DFT results

formula  space group  theory  calculated band gap [eV]  experimental value
Mg2SnF6  P-31m  HSE06 hybrid DFT  5.60  -
NaPbF3  Cmcm  HSE06 hybrid DFT  5.16  -
Br3 Hf2 S4 Sb1  P-3  DFT (PBE)  1.33  -
BiSF  P63/mmc  HSE06 hybrid DFT  1.92  -
double perovskite Ba$_2$LuNbO$_6$  -  HSE06 hybrid DFT  4.59  -
Ba1 Ge1 Li2 S4  I-42m  HSE06 hybrid DFT  3.25  band gap 3.66 eV (tetragonal)
I10 Sn1 Tl6  R3  DD-r2SCANH with spin-orbit coupling  2.13  -
Hf1 Li2 O6 Te1  R3  r2SCANh  5.02  band gap 3.98 eV (powder)
LiCdGa3Sb4  I222  r2SCAN+rVV10  0.15  -
palladous chloride  Imma  HSE06 hybrid DFT  1.50  -
Al3 P1 S3  Pc  HSE06 hybrid DFT  3.00  -
Mo1 O6 Rh2  P4$_2$/mnm  r2SCAN meta-GGA  0.00  -
Cs2 Ge1 Hg1 O4  C2  r2SCANh  3.53  -
SrAlSiH  P3m1  evGW0  1.25  band gap 0.63 eV (powder, optical absorption)
K2 O4 Si1 Zn1  I-4  r2SCAN+U  4.30  -
tungsten tetrabromide oxide  I4  r2SCAN+rVV10  1.27  -